Calculated properties

NaMnCl3 (space group R-3), -1.5% biaxial strain in the (11-20) plane / r²SCAN+rVV10 / net magnetization 1.00 μB/atom
D019 Fe3Sn (space group P63/mmc) / PET-OMat-S (machine-learned potential) (remark: without LO-TO splitting) / maximum zone-center phonon frequency (no LO-TO splitting) 268 cm-1
Hf₅Si (space group No. 155) / HSE12s / cell volume per atom 21.0 Å³ per atom
Si (space group Cmcm) / HSE06 / cell volume per atom 14.9 Å³ per atom [measured: Si (Fd-3m): volume 20.02 Å³/atom (298 K, diffraction)]